Task: estimate the rigid-ion Morse (force field) result for monoclinic SnGe₂SiO₈ in C2/m, monoclinic (+1% [001] uniaxial strain).
Answer: cell volume per atom 10 A^3/atom

Q: What does PBE give for cubic Co₃Fe intermetallic in Pm3̄m, cubic?
A: The D(E) averaged from about 0.2 eV below to about 0.2 eV above EF is 1.027 states/eV per atom, the mean Fermi speed is 3.386 10⁵ m/s, the spin polarization near the Fermi level is -65.19 %, the shear modulus (VRH average) is 86.32 GPa, the polycrystalline Young's modulus (Hill) is 226.7 GPa and the elastic constant C11 is 265.0 GPa.

Task: estimate the rev-vdW-DF2 result for rhombohedral tungsten carbide in R3m, rhombohedral ((0001) biaxial strain, ε = -1.2%).
Answer: cell volume per atom 10 A^3/atom
In the lab, unstrained WC (P-6m2) shows a volume of 10.38 Å³/atom (diffraction).

Q: What does PBE give for BaMg2Bi2 in P-3m1?
A: The calculated lowest direct bandgap is 0.498 eV.

Task: estimate the PBEsol result for anti-Ruddlesden–Popper Ca₄Bi₂O (-1.5% [001] uniaxial strain) (remark: without LO-TO splitting).
Answer: highest Γ-point phonon frequency 314 cm-1

Task: estimate the MS2 result for tetragonal GeSnO₂ in P4mm, tetragonal (remark: doubtful: it includes the strain energy of another functional's geometry).
Answer: ΔEf -1.2 eV atom⁻¹

Task: estimate the PBEsol result for cubic CsRbAgInF₆ in F4̄3m, cubic.
Answer: average electron effective mass 0.44 mₑ

Q: What does PBEsol give for trigonal mercury zinc sulfide HgZnS₂ in P3m1, trigonal (under an applied pressure of 2 GPa)?
A: The lowest optical phonon frequency at Γ (imaginary shown as negative) is 32.07 cm-1.

Q: What does PBEsol give for Pb3HfTi2O9 in Pm?
A: The density is 8.802 g/cm³, the average nearest-neighbor distance ⟨dNN⟩ is 2.025 Å, the lattice parameter along the a axis is 5.744 Å, the lattice constant b is 3.980 Å, the lattice constant c is 8.927 Å and the lattice parameter β (conventional cell) is 106.0 deg.

Q: What does MACE-MPA-0+D3(BJ) (machine-learned potential) give for GaAl3O6 in R-3 (R-3 order with 12% unlike pairs)?
A: The configurational energy (R3 ordering taken as zero) is 2.992 meV per atom.

Q: What does PBE give for orthorhombic-I hafnia (remark: doubtful: it includes the strain energy of another functional's geometry)?
A: The relative total energy (Pca21 phase taken as zero) is -17.91 meV per atom.

Task: estimate the PBEsol result for Ta2O5 in C2/m (-0.8% uniaxial strain along [010]).
Answer: total energy per atom referenced to zero strain 0.149 meV per atom and uniaxial stress (tension positive) -0.527 GPa

Q: What does PBE+D3(BJ) give for trigonal hafnium ditelluride in P3̄m1, trigonal ((0001) biaxial strain, ε = +2.4%)?
A: The lattice parameter along the a axis is 3.976 Å, the lattice constant c is 6.487 Å, the density is 8.107 g/cm³, the average nearest-neighbor distance ⟨dNN⟩ is 2.886 Å, the min. Hf–1NN distance is 2.886 Å and the longest Hf–neighbour distance in the first coordination sphere is 2.886 Å.
Experiment gives unstrained HfTe2 (P-3m1) a = 3.951, c = 6.658 Å.

Q: What does GFN1-xTB (tight binding) give for SnSi4C5 in R3m (-1% biaxial strain in the (0001) plane)?
A: The cell volume per atom is 11 A^3/atom.

Task: estimate the PBE result for orthorhombic lanthanum lutetium nickel oxide LaLuNi₂O₆ in Imm2, orthorhombic (ferromagnetic (110) sheets with alternating magnetization).
Answer: D(E) averaged from about 0.2 eV below to about 0.2 eV above EF 0.412 states/eV per atom, largest atomic spin magnetic moment 0.000 μ_B and E − E(FM start) 55.58 meV per Ni atom

Task: estimate the rev-vdW-DF2 result for trigonal ZrGeCSi in P3m1, trigonal (remark: doubtful: it includes the strain energy of another functional's geometry).
Answer: ΔEf -0.1 eV atom⁻¹

Task: estimate the MACE-MPA-0 (machine-learned potential) result for trigonal Sr₂PNbTe₆ in P3̄m1, trigonal.
Answer: cell volume per atom 32 A^3/atom

Task: estimate the vdW-DF-C09 result for tetragonal barium ruthenium lead oxide Ba₂RuPbO₆ in P4/mmm, tetragonal.
Answer: D(E) averaged from about 0.2 eV below to about 0.2 eV above EF 0.223 states/eV per atom, spin polarization near the Fermi level -25.82 % and largest atomic spin magnetic moment 1.678 μ_B

Task: estimate the r2SCAN result for monoclinic Ga₂Al₂N₃Sb in Pm, monoclinic ((001) biaxial strain, ε = -2.25%).
Answer: calculated electronic band gap 0.0 eV

Q: What does r2SCAN+D4 give for w-boron nitride?
A: The ε(0) is 7.
Experimentally, BN (cubic) has a static permittivity of 7.1 (polycrystal, 298 K, hot-pressed compact of crystallites, infrared reflectivity oscillator analysis).

Task: estimate the GFN1-xTB (tight binding) result for SnSi3Ge4 in P-4m2.
Answer: calculated electronic band gap 0.3 eV

Task: estimate the PBEsol result for CoCuAl4 in P4/mmm (at 2.5 GPa).
Answer: lattice parameter along the a axis 4.103 Å, lattice constant c 5.336 Å, density 4.260 g/cm³, average nearest-neighbor distance ⟨dNN⟩ 2.431 Å and mean Co-site bond distance (CN = 10) 2.471 Å

Task: estimate the MACE-MPA-0 (machine-learned potential) result for orthorhombic BiVO₂Se₂ in Cmmm, orthorhombic.
Answer: lowest optical phonon frequency at Γ (imaginary shown as negative) -133.3 cm-1

Q: What does PW91 give for Sr2HfNbO6 in I4/m?
A: The D(E) averaged from about 0.2 eV below to about 0.2 eV above EF is 0.256 states/eV per atom.